Simulation summary

palladium diphosphide (PdP2) (space group Cmmm); r²SCAN; volume 17.6 Å³/atom
AgHgNO3 (space group P-6m2); HSE06+D3; volume 15.2 Å³/atom
BaLi2O8W2 (space group P-3); r²SCAN; volume 17.4 Å³/atom
Cl2Se2Ta (space group C2/m); r2SCAN+rVV10; volume 23.2 Å³/atom
ClGeI2Tl (space group Pm); r2SCAN+rVV10; volume 36.9 Å³/atom
CNaS2Zr2 (space group P-3m1); r²SCAN; volume 17.1 Å³/atom
RbInH4 (space group F-43m); r²SCAN; volume 20.6 Å³/atom
As3Ca (space group C2/m); r²SCAN; volume 23.4 Å³/atom; vs experiment: As3Ca (P-1): volume = 22.86 Å³/atom (diffraction)
Hg2PbS3 (space group C2); HSE06+D3; volume 24.3 Å³/atom
Br2NbO2 (space group P-1); r2SCAN+rVV10; volume 20.2 Å³/atom
ZrPdSb (space group P4/nmm); r²SCAN; volume 20.1 Å³/atom; vs experiment: ZrPdSb (Pnma): volume = 19.17 Å³/atom (diffraction)
KNaO3Sn2 (space group P1); GGA-PBEsol; volume 19.5 Å³/atom
copper(I) vanadate (Cu3VO4) (space group I-42m); r2SCAN+rVV10; volume 11.3 Å³/atom
RbRh2Sb2 (space group I4/mmm); r2SCAN+rVV10; volume 25.8 Å³/atom
GdSbO2Br2 (space group P4mm); r2SCAN+rVV10; volume 19.6 Å³/atom
Sr4CdGe3 (space group Pmm2); r²SCAN; volume 30.6 Å³/atom